Simulation summary

Hg2Zn2Se3Te in Cm
functional: DFT (r2SCAN)
computed band gap: 0.23 eV

RbLiHgF6 in P312
functional: HSE03
computed band gap: 0.00 eV

ordered Mg0.5Zn0.5O in Cmmm, at 4.5 GPa
functional: mBJ
computed band gap: 3.98 eV
experiment: Mg0.5Zn0.5O (alloy): band gap = 4.5 eV (film)

Heusler GaCo2Hf, -3% uniaxial strain along [111]
functional: HSE12
computed band gap: 0.00 eV

In2La3 in Immm, -3.6% biaxial strain in the (010) plane
functional: HSEsol+SOC
computed band gap: 0.00 eV

In4AlPBi4 in I-4m2
functional: DFT-PBEsol
computed band gap: 0.00 eV

Ga2In2AsSb3 in Pmm2
functional: TPSS
computed band gap: 0.00 eV

NbTaTi2Ge2 in P-4m2
functional: hybrid DFT (HSE06)
computed band gap: 0.00 eV

Pt2Al3 in I4/mmm, on the lattice of Ru2Al3
functional: DFT-PBEsol
computed band gap: 0.00 eV

ZnLiRbO2 in P3m1
functional: hybrid DFT (HSE06)
computed band gap: 3.38 eV

diarsenic triselenide in P-3m1, at 1 GPa
functional: HSE06+D3
remark: doubtful: two programs disagree under rev-vdW-DF2
computed band gap: 0.89 eV
experiment: As2Se3 (amorphous) at ambient pressure: optical gap = 1.73 eV (300 K, bulk glass)

RuTi in P4/mmm
functional: TPSS
computed band gap: 0.00 eV
experiment: RuTi (B2, Pm-3m): band gap = 0 eV (a metal, no gap)

SiSSe in Ima2
functional: GW (G0W0 from HSE06)
computed band gap: 4.58 eV

Mg3ZnO4 in Pmm2, -1.5% biaxial strain in the (001) plane
functional: hybrid DFT (HSE06)
computed band gap: 3.61 eV

PbSr3Se4 in Pmmm
functional: r2SCAN+rVV10
computed band gap: 2.26 eV

ordered W0.5Mo0.5Se2 in R3m
functional: r2SCAN+rVV10
computed band gap: 1.05 eV
experiment: W0.5Mo0.5Se2 (monolayer, P63/mmc): optical gap = 1.63 eV (monolayer, 12 K, photoluminescence)

Li4SrSb2 in R-3m
functional: DFT-PBEsol
computed band gap: 0.59 eV

ZnBa2O2Br2 in C2/m
functional: MS-PBEl
computed band gap: 4.23 eV

GaInBP3 in Cm
functional: TASK
computed band gap: 1.04 eV

ordered In0.5Al0.5P in Pmn21
functional: vdW-DF3-opt2
computed band gap: 1.43 eV
experiment: In0.5Al0.5P (alloy, F-43m): smallest direct gap = 2.69 eV (film, 5 K)

IrSF in P3m1, at 6 GPa
functional: HSE06+D3
computed band gap: 2.05 eV

ZrIrSb in F-43m, -3.6% biaxial strain in the (001) plane
functional: hybrid DFT (HSE06)
computed band gap: 1.90 eV
experiment: unstrained ZrIrSb (F-43m): optical gap = 1.9 eV (diffuse reflectance)

AlGaAsSb in R3m, -3% biaxial strain in the (0001) plane, other dimensions held
functional: DFT-PBEsol
computed band gap: 0.00 eV

ZnSn2PbSe3S in Cm
functional: PBEsol0+SOC
computed band gap: 1.54 eV

Pt5YTe in P4/mmm
functional: hybrid DFT (HSE06)
computed band gap: 0.00 eV

W2Mo2Al3Pt in Cmm2
functional: HISS+SOC
computed band gap: 0.00 eV

Cu2Mg3 in P-3m1
functional: hybrid DFT (HSE06)
computed band gap: 0.00 eV

LuCaSeS in R3m
functional: hybrid DFT (HSE06)
computed band gap: 0.00 eV

PbCa2Br6 in C2/m
functional: RS-DDH+SOC
computed band gap: 4.58 eV

CuAg2AsTe4 in I-4, +1% biaxial strain in the (110) plane
functional: HISS
remark: doubtful
computed band gap: 0.57 eV

palladium(IV) oxide in P63mc, +1.5% biaxial strain in the (0001) plane
functional: HSE06+D3(BJ)
computed band gap: 2.45 eV

Nb3Co2Cu in P-3m1, -2% uniaxial strain along [11-20]
functional: hybrid DFT (HSE06)
computed band gap: 0.00 eV